DFT results

1. YSc2AlInN5 (space group Cm): r²SCAN electron band mass 0.44 mₑ
2. Y10PN (space group P2/m), (001) in-plane biaxial strain of +3%: r²SCAN largest Y–ligand distance in the first coordination shell 3.915 angstrom, strain along the (001) plane normal -1.325 %
3. CsRbGeBr3Cl (space group I4mm): SCAN (remark: doubtful: it includes the strain energy of another functional's geometry) mixing energy relative to CsRbGeBr4 and CsRbGeCl4 in the I4mm structure 15.02 meV atom⁻¹
4. MgHgGe2As4 (space group I-4): HSE06 density 5.564 g/cm3, average distance from each atom to its closest neighbor 2.490 angstrom, lattice parameter a 5.960 angstrom, unit-cell parameter c 11.25 angstrom, mean interatomic distance between germanium and its 4 nearest neighbouring atoms 2.444 angstrom
5. InGaAl3As5 (space group Imm2), on the lattice of InGaAl3P5: PBEsol (remark: without LO-TO splitting) top zone-centre optical mode 419 cm-1
6. Ti3S4Se2 (space group P3m1): r²SCAN (remark: doubtful: it includes the strain energy of another functional's geometry) E_form -1.45 eV per atom
7. Ag4OBrI (space group I4mm): SevenNet-l3i5 (machine-learned potential) E_form -0.17 eV per atom
8. ordered RbAuSe0.25S0.75 (space group Imm2): PET-OMAD-S (machine-learned potential) bulk modulus 15 GPa
9. Cu2HgSiS4 (space group I-42m): LDA electron band mass 0.13 mₑ
10. Co2Si (space group Fm-3m), -1% biaxial strain in the (001) plane: r²SCAN mean atomic volume 11.8 Å³/atom; vs lab value: unstrained Co2Si (Pnma): volume 10.89 Å³/atom (diffraction)
11. RbAg2YCl6 (space group R-3), at the lattice parameters of KAg2YCl6: r²SCAN lowest zone-center optical phonon frequency (negative if imaginary) 36.55 cm-1, average high-frequency dielectric constant 2.793, directionally averaged long-wavelength refractive index 1.671, birefringence (ne − no) -0.155
12. Co2HfGa (space group P4/mmm), (001) in-plane biaxial strain of +3%: HSE06 (remark: doubtful: the cells may be in different spin or electronic states, so their differences needn't come from the stated change) strain energy -206.7 meV atom⁻¹
13. InGa4AlN6 (space group P3m1): r²SCAN E_form -0.67 eV per atom
14. TaNb2MoCo2 (space group Fmm2): SevenNet-l3i5 (machine-learned potential) bulk modulus 222 GPa
15. 1T-hafnium disulphide: GW (G0W0@HSE06) computed minimum direct band gap 3.149 eV
16. Nb2C (space group P-3m1), -1.2% uniaxial strain along [0001]: HSE06 average DOS within approximately ±0.2 eV of the Fermi level 0.247 states/eV per atom, mean Fermi velocity ⟨vF⟩ 4.030 10⁵ m/s, strain energy 2.187 meV atom⁻¹, axial stress under uniaxial loading (tensile positive) -4.646 GPa
17. TlGeSbCl6 (space group P312): HSE06 computed minimum direct band gap 3.422 eV
18. Rh4Sn7Pb (space group P-43m): PBEsol E_form -0.39 eV per atom
19. CaZn3Al (space group I4mm): PBEsol average DOS within approximately ±0.2 eV of the Fermi level 0.418 states/eV per atom, Drude plasma energy ħω_p averaged over directions 6.805 eV, intraband plasma energy for polarisation parallel to the basal plane 6.566 eV, Drude plasma energy ħω_p along the c axis 7.258 eV, orientation-averaged ρλ product 9.782 10⁻¹⁶ Ω m², basal-plane resistivity scaling figure of merit (ρ0λ) 9.910 10⁻¹⁶ Ω m²
20. TiNbRu2 (space group P4/mmm), sheared by +1.2% between the [100] and [001] axes: revTPSS average DOS within approximately ±0.2 eV of the Fermi level 0.979 states/eV per atom, mean Fermi velocity ⟨vF⟩ 3.293 10⁵ m/s, strain energy 0.768 meV atom⁻¹, stress in shear 1.205 GPa
21. silver(I) selenide (Ag2Se) (space group Cmcm): GW (G0W0@r²SCAN) computed energy band gap 1.18 eV; vs lab value: Ag2Se (orthorhombic, P212121): band gap 0.15 eV
22. Ga3Al2BAs6 (space group P3m1): evGW0@r²SCAN computed energy band gap 0.79 eV
23. TaIrGe (space group P-6m2): optB88-vdW E_form -0.38 eV per atom
24. Ba2TlSbO6 (space group I4/m), at 8 GPa: HSE06 computed minimum direct band gap 2.010 eV